Ca<sub>6</sub>SSe<sub>5</sub> (C2/m) | r²SCAN+D4 | mean high-frequency relative permittivity 5.002 | polarization-averaged long-wavelength refractive index 2.236
γ-TiCu (P4/nmm), +1.2% biaxial strain in the (100) plane | WC | density of states within about 0.2 eV of the Fermi energy 0.628 states/eV per atom | average Fermi velocity 3.834 10⁵ m/s
ordered Zr<sub>0.5</sub>Ti<sub>0.5</sub>Ta<sub>5</sub> (C2/m) | HSE06 | E<sub>form</sub> 0.08 eV atom⁻¹
Sn<sub>2</sub>PtS<sub>4</sub>Se<sub>2</sub> (P3m1) | r²SCAN+D3(BJ) | hole effective mass (harmonic mean over directions) 1.472 mₑ
Pb3ZnSTe3 (R3m) | r2SCAN | cell volume per atom 29.7 Å^3/atom
TlPF<sub>6</sub> (R-3m) | HSE06 | cell volume per atom 16.1 Å^3/atom [experiment: TlPF6 (Pa-3): volume 15.64 Å³/atom (diffraction)]
SrPdAuAg (I-4m2) | HSE12s | calculated bandgap 0.00 eV
TiIrRhIn (I-4m2) | PBEsol+DMFT | maximum PM-phase persistent d-shell moment 0.090 μB | max. d-shell μ<sub>inst</sub> 1.520 μB | quasiparticle mass enhancement factor m*/m<sub>b</sub> 1.101